Calculations on LiInOTe (Pmm2) with DFT (PBE) (remark: doubtful: it includes the strain energy of another functional's geometry) yield a formation energy of -0.89 eV/atom.

With DFT (PBEsol), we obtain for ordered Ta0.5Nb0.5C (#164) a formation energy of -0.59 eV/atom.

Calculations on CuGaF2Cl2 (#99) with SevenNet-l3i5 (machine-learned potential) (remark: doubtful: it includes the strain energy of another functional's geometry) yield a formation energy of -1.30 eV/atom.

With PET-OMat-S (machine-learned potential), we obtain for Hg8S4Te3Se (P3m1) a formation energy of -0.12 eV/atom.

With DFT (r2SCAN), we obtain for MnFe2Co (#44) (remark: doubtful: it includes the strain energy of another functional's geometry) a formation energy of 0.01 eV/atom.

With DFT (PBE), we obtain for Cs4InVP4 (I222) a formation energy of -0.44 eV/atom.

Calculations on Ge3Ta5C5Sn3 (#156) with PET-OMAD-S (machine-learned potential) (remark: doubtful: it includes the strain energy of another functional's geometry) yield a formation energy of 0.47 eV/atom.

Calculations on MoAsBr (#187) with DFT (PBEsol) (remark: doubtful: it includes the strain energy of another functional's geometry) yield a formation energy of -0.05 eV/atom.

In the lab, CuZn (Pm-3m) shows a formation enthalpy of -23.9 kJ/mol. With SCAN, we obtain for CuZn (#166) (remark: doubtful: it includes the strain energy of another functional's geometry) a formation energy of -0.06 eV/atom.

With DFT (r2SCAN), we obtain for PbCd2SSe2 (P-3m1) a formation energy of -0.67 eV/atom.

With MACE-MPA-0 (machine-learned potential), we obtain for ordered Mg0.25Zn0.75Se (#8) a formation energy of -0.85 eV/atom.

With DFT (r2SCAN), we obtain for ZnTlScO4 (#160) a formation energy of -2.06 eV/atom.

With DFT-LDA, we obtain for IrRu3Si4 (#6) (remark: doubtful: it includes the strain energy of another functional's geometry) a formation energy of -0.62 eV/atom.

With MACE-MPA-0+D3(BJ) (machine-learned potential), we obtain for ordered In0.5Ga0.5AlO3 (#146) a formation energy of -2.55 eV/atom.

Calculations on tetragonal La2CoO4 (#139) with DFT (PBE) yield a formation energy of -2.64 eV/atom.

Calculations on Zr2Si3C3Sn2 (P3m1) with PW91 (remark: doubtful: it includes the strain energy of another functional's geometry) yield a formation energy of 0.28 eV/atom.

With DFT (r2SCAN), we obtain for ordered PbTe0.5S0.5 (#8) a formation energy of -0.56 eV/atom.

Calculations on Cu2NiAl (#225) with DFT (PBEsol) yield a formation energy of -0.22 eV/atom.

With DFT (PBE), we obtain for Nb6Mn16Ge7 (#225) a formation energy of -0.16 eV/atom.

Calculations on BaSrHfSnO6 (#84) with DFT (r2SCAN) yield a formation energy of -3.13 eV/atom.

In experiments on RbI (Fm-3m), the formation enthalpy is -330 kJ/mol (298 K, thermochemical table). Calculations on CsCl-type rubidium iodide (#221) with DFT (r2SCAN) yield a formation energy of -1.84 eV/atom.

With PET-OMat-S (machine-learned potential), we obtain for ordered AgGaS0.5Se1.5 (#156) (remark: doubtful: it includes the strain energy of another functional's geometry) a formation energy of -0.07 eV/atom.

With DFT (PBEsol), we obtain for Na2SrTa2Te7 (#139) a formation energy of -0.37 eV/atom.

Calculations on zinc silicon nitride (#160) with DFT-LDA yield a formation energy of -0.97 eV/atom.